Computed values

At the revPBE level, ZrWAlC [P-6m2] shows a cell volume per atom of 15 Å^3/atom. According to LAK, cubic CrMo₃ [Fm3̄m, cubic] has a cell volume per atom of 15 Å^3/atom. At the DFT-LDA level, tetragonal NiIr₃ [P4/mmm, tetragonal] shows a cell volume per atom of 13 Å^3/atom. In the lab, unstrained SrCl2 (Fm-3m) shows a volume of 28.23 Å³/atom (diffraction). At the DFT (PBEsol) level, fluorite-type strontium dichloride [Fm3̄m, cubic] (ε_[111] = -3%, uniaxial) shows a cell volume per atom of 27 Å^3/atom.